Computed values

Within r2SCAN, pyrite-type ruthenium ditelluride (remark: without LO-TO splitting) is found to have a highest optical phonon frequency at Γ of 229 cm^-1. Experimentally, it has a highest zone-centre phonon of 247 cm⁻¹ (single crystal, 80 K, far-infrared reflectance peak).

Within optB88-vdW, CuGa5Se8 [F-43m] (on the lattice of CuAl5Se8) is found to have an electronic density of states near the Fermi level (within about 0.4 eV) of 0.242 states/eV per atom.

orthorhombic Mg2Cu3O5 [Imm2] was studied in r2SCAN, where its formation enthalpy equals -1.46 eV atom⁻¹.

Within r2SCAN, CuIn2GeO6 [P-6m2] is found to have a volumetric mass density of 6.544 g/cm^3, an average nearest-neighbor distance of 1.948 Å, a lattice parameter a of 3.437 Å, a cell parameter along the c axis of 11.46 Å and an average nearest-neighbor distance at the 5-coordinate Cu site of 1.976 Å.

Within PBE+D3(BJ), monoclinic Cd3Hg2S2Te3 [Cm] (+3% (001) biaxial strain) is found to have an E(ε) − E(0) of 6.408 meV/atom and a mean in-plane stress σ∥ (positive = tensile) of 1.072 GPa.

Within LDA, hexagonal Ru3Si2 [P-6m2] is found to have an electronic density of states near the Fermi level (within about 0.2 eV) of 1.023 states/eV per atom.

TaMo2N3 [P-3m1] was studied in PBEsol, where its formation enthalpy equals -0.80 eV atom⁻¹.

Within PBEsol, YGa2 [P6/mmm] (+1.5% uniaxial strain along [0001]) is found to have an electronic density of states near the Fermi level (within about 0.2 eV) of 0.400 states/eV per atom, a mean magnitude of the group velocity on the Fermi surface of 6.524 10⁵ m/s and an E(ε) − E(0) of 1.087 meV/atom.